DFT results

MoN2 (space group P6_3/mmc, no. 194), +2.4% uniaxial strain along [1-100]
functional: PET-OMat-S (machine-learned potential)
mean atomic volume: 9.7 Å^3/atom

beta-TaNO (space group P2_1/c, no. 14), +1% biaxial strain in the (001) plane
functional: PET-MAD-S 1.6 (machine-learned potential)
mean atomic volume: 10.8 Å^3/atom
measured: unstrained TaNO (P21/c): volume = 10.66 Å³/atom (diffraction)

Ga2Al2NP3 (space group C2, no. 5)
functional: DFT-HSE06
mean atomic volume: 17.5 Å^3/atom

ferruccite (NaBF4), at 3 GPa
functional: PBE0
mean atomic volume: 11.2 Å^3/atom
measured: NaBF4 (Cmcm) at ambient pressure: volume = 12.11 Å³/atom (diffraction)

B-Ta2O5 (space group C2/c, no. 15), -0.5% biaxial strain in the (001) plane
functional: DFT-PBEsol
mean atomic volume: 11.9 Å^3/atom
measured: unstrained Ta2O5 (Pmmm): volume = 12.73 Å³/atom (diffraction)

AgCuAl2Te4 (space group I-4)
functional: DFT-PBEsol
mean atomic volume: 28.3 Å^3/atom

LaAuSe2 (space group C2/m, no. 12), -1% biaxial strain in the (001) plane
functional: optB86b-vdW
mean atomic volume: 28.9 Å^3/atom

SrZrF6 (space group Fm-3m, no. 225)
functional: DFT-r2SCAN
mean atomic volume: 21.8 Å^3/atom

rhombohedral KNbO3 (space group R3m, no. 160)
functional: mBEEF
mean atomic volume: 13.4 Å^3/atom
measured: KNbO3 (P4mm): volume = 12.98 Å³/atom (diffraction)

CdZnSn2As4 (space group I-4), at 4.5 GPa
functional: DFT-PBEsol
mean atomic volume: 24.7 Å^3/atom

SnCd5S2Te4 (space group Cm, no. 8)
functional: PET-OMAD-S (machine-learned potential)
mean atomic volume: 25.1 Å^3/atom

Ta2W2Nb (space group I4mm, no. 107)
functional: DFT-PBEsol
mean atomic volume: 16.7 Å^3/atom

TaV2Si6 (space group C222, no. 21)
functional: r²SCAN+SOC
mean atomic volume: 13.2 Å^3/atom

Hg2MoWO8 (space group C2, no. 5)
functional: r²SCAN+D3(BJ)
mean atomic volume: 13.5 Å^3/atom

Sr2NiAu3Zn4 (space group Amm2, no. 38)
functional: AM05
mean atomic volume: 20.0 Å^3/atom

Sr2Cr3As2O2 (space group I-4m2)
functional: r²SCAN+rVV10
mean atomic volume: 16.6 Å^3/atom

CaAt2 (space group P-3m1, no. 164)
functional: rVV10
mean atomic volume: 43.1 Å^3/atom

Y3PdAg2 (space group P-3m1, no. 164)
functional: DFT (LDA)
mean atomic volume: 21.5 Å^3/atom

SnGe4S2Se3 (space group R3m, no. 160)
functional: DFT-HSE06
mean atomic volume: 23.3 Å^3/atom

InGaAl3P5 (space group Imm2, no. 44)
functional: TM
mean atomic volume: 21.1 Å^3/atom

HfSnS4 (space group Cm, no. 8)
functional: r²SCAN+D3(BJ)
mean atomic volume: 22.8 Å^3/atom

SiGe (space group Pmma), +3% biaxial strain in the (010) plane
functional: DFT-PBEsol
mean atomic volume: 22.3 Å^3/atom

V2RuNiSn2 (space group I-42d, no. 122)
functional: r²SCAN+rVV10
mean atomic volume: 17.1 Å^3/atom

VMnSi2 (space group F-43m)
functional: rSCAN
remark: doubtful
mean atomic volume: 12.7 Å^3/atom

Mg3Nb2O8 (space group R-3m, no. 166)
functional: r²SCANh
mean atomic volume: 11.8 Å^3/atom

ZnInGaSe3Te (space group P1, no. 1)
functional: DFT-PBEsol
mean atomic volume: 26.8 Å^3/atom

In2AuAlSb2P2 (space group P1, no. 1)
functional: DFT-r2SCAN
mean atomic volume: 26.3 Å^3/atom

MgAu2Se4 (space group I4_1/a, no. 88)
functional: DFT-r2SCAN
mean atomic volume: 22.3 Å^3/atom

In2GaAl3Sb6 (space group P3m1, no. 156)
functional: DFT-r2SCAN
mean atomic volume: 31.2 Å^3/atom

HfFeGa5 (space group P4/mmm, no. 123)
functional: PET-OMat-S (machine-learned potential)
mean atomic volume: 16.2 Å^3/atom

ScZrP2 (space group C2/m, no. 12)
functional: DFT-PBEsol
mean atomic volume: 17.9 Å^3/atom

MgHf3O4 (space group Pm-3m)
functional: DFT-PBEsol
mean atomic volume: 11.4 Å^3/atom